According to GGA-PBE, Al$_2$Ga$_2$GeO$_8$ (C2/m) has a unit-cell edge length a of 12.24 angstrom, a lattice constant b of 3.005 angstrom, a unit-cell parameter c of 9.381 angstrom, a density of 4.614 g/cm^3, a mean distance to the closest neighbouring atom of 1.825 angstrom and an interaxial angle β in the conventional cell of 124.8 °.
At the GGA-PBEsol level, FeCuCa$_2$O$_4$ (P4/mmm) (+1.2% biaxial strain in the (001) plane) shows a unit-cell edge length a of 3.866 angstrom, a unit-cell parameter c of 6.325 angstrom, a density of 4.629 g/cm^3, a mean distance to the closest neighbouring atom of 2.064 angstrom, a shortest Ca–neighbor distance in the first coordination shell of 2.456 angstrom and a longest Ca–neighbour distance in the first coordination sphere of 2.540 angstrom.
According to r²SCAN, V$_3$Ta$_3$B$_8$ (Cm) (-1.2% biaxial strain in the (001) plane) has a unit-cell edge length a of 13.85 angstrom, a lattice constant b of 3.019 angstrom, a unit-cell parameter c of 6.393 angstrom, a density of 9.973 g/cm^3, a mean distance to the closest neighbouring atom of 1.995 angstrom and a shortest Ta–neighbor distance in the first coordination shell of 2.304 angstrom.
According to GGA-PBEsol, β-Si3N4 (P63/m) (+1% uniaxial strain along [0001]) has a unit-cell edge length a of 7.613 angstrom, a unit-cell parameter c of 2.940 angstrom, a density of 3.157 g/cm^3, a mean distance to the closest neighbouring atom of 1.737 angstrom, a shortest Si–neighbor distance in the first coordination shell of 1.734 angstrom and a longest Si–neighbour distance in the first coordination sphere of 1.748 angstrom. Experiment gives unstrained Si3N4 (β, P63/m) a = 7.586, c = 2.902 Å and a density of 3200 kg/m³.
According to GGA-PBEsol, Al$_5$InN$_6$ (Cm) (-1% uniaxial strain along [100]) has a unit-cell edge length a of 16.42 angstrom, a lattice constant b of 3.180 angstrom, a unit-cell parameter c of 5.130 angstrom, a density of 4.138 g/cm^3, a mean distance to the closest neighbouring atom of 1.902 angstrom and a shortest N–neighbor distance in the first coordination shell of 1.840 angstrom.
According to GGA-PBEsol, orthorhombic tridymite (SiO$_2$) (C222$_1$) has a unit-cell edge length a of 5.001 angstrom, a lattice constant b of 8.877 angstrom, a unit-cell parameter c of 8.315 angstrom, a density of 2.162 g/cm^3, a mean distance to the closest neighbouring atom of 1.615 angstrom and a minimum Si–neighbor distance d$_{min}$ of 1.610 angstrom. In the lab, it shows a = 5.034, b = 8.755, c = 8.212 Å (diffraction, on the paper's own axes) and a density of 2.26 g/cm³ (α-tridymite).
According to GGA-PBEsol, ordered Sn$_{0.75}$Ge$_{0.25}$O$_2$ (Pmmm) (-0.5% biaxial strain in the (001) plane) has a unit-cell edge length a of 3.127 angstrom, a lattice constant b of 6.575 angstrom, a unit-cell parameter c of 6.684 angstrom, a density of 6.729 g/cm^3, a mean distance to the closest neighbouring atom of 1.990 angstrom and a shortest Ge–neighbor distance in the first coordination shell of 1.926 angstrom.
At the r²SCAN level, NiCo$_2$Ru$_2$Si$_{10}$ (R3m) (+2% biaxial strain in the (0001) plane) shows a unit-cell edge length a of 3.849 angstrom, a unit-cell parameter c of 48.44 angstrom, a density of 5.287 g/cm^3, a mean distance to the closest neighbouring atom of 2.340 angstrom, a shortest Si–neighbor distance in the first coordination shell of 2.250 angstrom and a longest Si–neighbour distance in the first coordination sphere of 2.734 angstrom.
According to PBE+U, CrCu$_2$F$_5$ (C2/c) has a unit-cell edge length a of 10.32 angstrom, a lattice constant b of 5.499 angstrom, a unit-cell parameter c of 7.532 angstrom and an interaxial angle β in the conventional cell of 110.2 °.
According to r²SCAN, BiPtSb (R3) (-0.5% biaxial strain in the (0001) plane) has a unit-cell edge length a of 9.335 angstrom, a unit-cell parameter c of 11.58 angstrom, a density of 11.99 g/cm^3, a mean distance to the closest neighbouring atom of 2.718 angstrom, a shortest Sb–neighbor distance in the first coordination shell of 2.667 angstrom and a longest Sb–neighbour distance in the first coordination sphere of 2.920 angstrom.
According to GGA-PBEsol, Ta$_2$O$_5$ (Cmmm) (-1.6% biaxial strain in the (001) plane) has a unit-cell edge length a of 3.778 angstrom, a lattice constant b of 12.80 angstrom, a unit-cell parameter c of 3.867 angstrom, a density of 7.848 g/cm^3, a mean distance to the closest neighbouring atom of 1.913 angstrom and a shortest Ta–neighbor distance in the first coordination shell of 1.872 angstrom. In the lab, unstrained Ta2O5 (phase not stated) shows a density of 8.2 g/cm³ (printed as specific gravity).
According to LDA, eta2-CuAl (+2.4% biaxial strain in the (001) plane) has a unit-cell edge length a of 12.13 angstrom, a lattice constant b of 4.120 angstrom, a unit-cell parameter c of 6.751 angstrom, a density of 5.506 g/cm^3, a mean distance to the closest neighbouring atom of 2.451 angstrom and a shortest Al–neighbor distance in the first coordination shell of 2.379 angstrom. In experiments on unstrained CuAl (η, C2/m), the density is 5.31 g/cm³.